Within rVV10, a sheet of NbOBrI is found to have an ionization energy of 5.49 eV.
MgSn3O4 (space group Pmm2) (at 4.5 GPa) was studied in rev-vdW-DF2, where its cell volume per atom equals 15.8 Å³ per atom.
Within vdW-DF2, CuPt (space group P4/mmm) (at 3 GPa) is found to have an average Fermi velocity of 4.295 10⁵ m/s.
Within AM05, Sn6C5Ge (space group P3m1, #156) (remark: doubtful: it includes the strain energy of another functional's geometry) is found to have an enthalpy of formation of 0.84 eV atom⁻¹.
ZnGaAl (space group P4mm, #99) was studied in GGA-PBEsol, where its frequency of the lowest Γ-point optical mode (negative values denote imaginary frequencies) equals 22.06 1/cm.
Within r²SCAN, Pd2Co6GeSi7 (space group Pm, #6) is found to have an average DOS within approximately ±0.4 eV of the Fermi level of 0.352 states/eV per atom.
Within optB86b-vdW, WReTe4 (space group P-6m2, #187) (external pressure of 3 GPa) (remark: doubtful: the k-mesh, or the interpolation on it, may be too coarse) is found to have a N(E_F) of 0.674 states/eV per atom.
Within PBE+D3, In2Ga3As5 (space group C2) is found to have a cell volume per atom of 25.9 Å³ per atom.
CsLi2Cl3 (space group Cmcm) was studied in PET-MAD-S 1.6 (machine-learned potential), where its enthalpy of formation equals -2.15 eV atom⁻¹.
Within GGA-PBEsol, SnSi2O6 (space group C2, #5) is found to have a cell volume per atom of 14.1 Å³ per atom.
In2Te5 (diindium pentatelluride) (space group I4/m, #87) was studied in GGA-PBE, where its harmonic mean of the directional hole effective masses equals 0.456 mₑ.
In the lab, unstrained CuAlO2 (rhombohedral delafossite, R-3m) shows a highest zone-centre phonon of 767.2 cm⁻¹ (Raman spectroscopy). 2H delafossite cuprous aluminate (-2.4% biaxial strain parallel to (0001)) was studied in GGA-PBE (remark: without LO-TO splitting), where its highest phonon wavenumber at q = 0 (without LO–TO splitting) equals 843 1/cm.
Experimentally, Si0.5Ge0.5 (alloy, amorphous) has an optical gap of 1.43 eV (film, hydrogenated a-Si,Ge:H, about 50 at.% Ge, magnetron sputtered, Tauc plot). SiGe (space group P3m1) (at 2 GPa) was studied in HSE, where its calculated band-gap energy equals 1.06 eV.
Within GGA-PBE, HfZrNbN3 (space group P-3m1, #164) (P-3m1 atomic arrangement with 33% mixed pairs) is found to have a cell volume per atom of 11.6 Å³ per atom.
W2SSe3 (space group P3m1) was studied in vdW-DF-cx, where its cell volume per atom equals 19.8 Å³ per atom.
TiSi2O6 (space group C2, #5) (-0.75% biaxial strain parallel to (001)) was studied in GGA-PBE, where its energy difference ΔE with respect to the unstrained lattice equals 0.342 meV per atom and its ⟨σ_∥⟩ (tension positive) equals -0.486 GPa.
In the lab, unstrained MnPS1.5Se1.5 (alloy, layered rhombohedral, MnPSe3 type, R-3) shows an ordered moment of 4.37 μB (for Mn, 15 K, neutron magnetic PDF). Within vdW-DF-cx, Mn2P2S3Se3 (space group R3) (+1% biaxial strain in the (0001) plane, other dimensions held) is found to have a maximum atom-resolved spin moment of 4.318 Bohr magnetons.
TaReAl10 (space group P312, #149) was studied in GGA-PBEsol, where its volumetric mass density equals 5.748 g/cc, its nearest-neighbor distance averaged over all atoms equals 2.730 Å, its a equals 4.901 Å, its c-axis length equals 8.846 Å and its mean distance d_avg of the 12 nearest atoms from the Re site equals 2.770 Å.
Within GGA-PBE, K2Fe12P7 (space group P-6, #174) is found to have a cell volume per atom of 12.6 Å³ per atom.
Experiment gives GaAs (F-43m) a volume of 22.59 Å³/atom (diffraction). Within PET-MAD-S 1.6 (machine-learned potential), rock-salt GaAs (space group Fm-3m) is found to have a cell volume per atom of 18.9 Å³ per atom.
Within MS2, Ge2V3C3Sn2 (space group P3m1, #156) (at the lattice parameters of Ge2Si3C3Sn2) is found to have a calculated band-gap energy of 0.00 eV.
When ZnS (F-43m) is measured, the volume is 19.78 Å³/atom (diffraction). zinc-blende ZnS (space group F-43m) was studied in GGA-PBEsol, where its cell volume per atom equals 19.2 Å³ per atom.
BaZrAl4Ge4 (space group P2/m, #10) (-1.5% biaxial strain parallel to (001)) was studied in GGA-PBEsol, where its average DOS within approximately ±0.2 eV of the Fermi level equals 0.400 states/eV per atom.
ZrCoNiSi2 (space group I-4m2, #119) was studied in GGA-PBE, where its enthalpy of formation equals -0.78 eV atom⁻¹.
Within DFT-LDA, Mg3ZnO4 (space group Pm-3m) (-0.8% biaxial strain in the (001) plane) is found to have a cell volume per atom of 9.2 Å³ per atom.
Within r²SCAN, Zr3Si3N8 (space group P-6, #174) is found to have a CBM effective mass of 0.48 mₑ.
Within MACE-MPA-0 (machine-learned potential), NbTi3O8 (space group P2/m, #10) (+1% biaxial strain parallel to (010)) is found to have a cell volume per atom of 11.3 Å³ per atom.
Within mBJ, Mg2ZnO3 (space group P3m1, #156) (-1.6% biaxial strain parallel to (0001)) is found to have a harmonic mean of the directional hole effective masses of 1.450 mₑ.
Within GGA-PBE, a sheet of GaGeTe (gallium germanium telluride) is found to have a CBM effective mass of 0.05 mₑ.
Within GGA-PBEsol, La5YO9 (space group R3, #146) is found to have a calculated min. direct gap of 3.953 eV.
Within revPBE, Hf4ZnPbC2 (space group P-6m2, #187) is found to have a calculated band-gap energy of 0.00 eV.
Within GGA-PBEsol, CoNiCuAl (space group I-4m2, #119) is found to have an enthalpy of formation of -0.21 eV atom⁻¹.